| Formula | Symmetry | System | Theory | Volume [Å³/atom] | expt. |
|---|---|---|---|---|---|
| PbSbAsO₆ | P3̄1c, #163 | - | PBEsol | 14 | - |
| ordered Ga₀.₅Al₀.₅Sb₀.₂₅As₀.₇₅ | Fmm2, #42 | pressure: 2 GPa | PBEsol | 24 | - |
| ordered In₀.₂Ga₀.₈As | I4̄, #82 | - | MACE-MPA-0 (machine-learned potential) | 25 | - |
| PbB2VO6 | R-3 | - | PBEsol | 11 | - |
| ordered GeTe₀.₅Se₀.₅ | R3m, #160 | (0001) plane strained biaxially by -2% | PBE | 25 | - |
| HfNbO₄ | P4̄m2, #115 | +3.6% [001] uniaxial strain | PET-OMAD-S (machine-learned potential) | 11 | - |
| SrCeO₃ | P3m1, #156 | (0001) plane strained biaxially by -1.5% | PBE+U | 15 | - |
| Rb₂Sn₂H₅Br | P4/mmm, #123 | pressure: 1 GPa | r2SCAN | 21 | - |
| wurtzite GaAs | - | +0.75% [0001] uniaxial strain | bond-order (force field) | 23 | unstrained GaAs (F-43m): volume 22.59 Å³/atom (diffraction) |
| Zn₂HfSiO₆ | R3, #146 | - | MACE-MPA-0 (machine-learned potential) | 11 | - |
| orthorhombic PdSn | - | - | r2SCAN | 20 | volume 18.74 Å³/atom (diffraction) |
| InBN₂ | R3m, #160 | pressure: 10 GPa | AM05 | 10 | - |